Simulation summary

We ran r²SCAN on MoCr2C (Cmcm) and found that its average volume per atom is 10.5 Å^3/atom. When Cr5Ir (P4/mmm) is calculated with PET-OMat-S (machine-learned potential), the average volume per atom is 12.1 Å^3/atom. When TiZrCN (P4mm) is calculated with SCAN, the average volume per atom is 11.3 Å^3/atom. We ran SevenNet-l3i5 (machine-learned potential) on Y4NO3 (Pm-3m) and found that its average volume per atom is 14.3 Å^3/atom. When NbPtAl (P-62m) is calculated with GGA-PBEsol, the average volume per atom is 15.7 Å^3/atom. When MnCo4Ga3 (P4/mmm) is calculated with GGA-PBEsol, the average volume per atom is 11.4 Å^3/atom. We ran r2SCAN+D3(BJ) on NbW3S3Se5 (P3m1) and found that its average volume per atom is 19.8 Å^3/atom. We ran GGA-PBEsol on Zr6N6TeS2 (P-31m) and found that its average volume per atom is 15.0 Å^3/atom. We ran WC on A15 triniobium tin and found that its average volume per atom is 18.2 Å^3/atom. As measured, Nb3Sn (Pm-3n) has a volume of 18.64 Å³/atom (diffraction). When Be2HgSe3 (Cc) is calculated with HSE, the average volume per atom is 20.4 Å^3/atom. When VIr4Co3 (I4/mmm) is calculated with r²SCAN (remark: doubtful), the average volume per atom is 12.8 Å^3/atom. We ran PET-MAD-S 1.6 (machine-learned potential) on Si2GeC3 (Cm) and found that its average volume per atom is 10.9 Å^3/atom.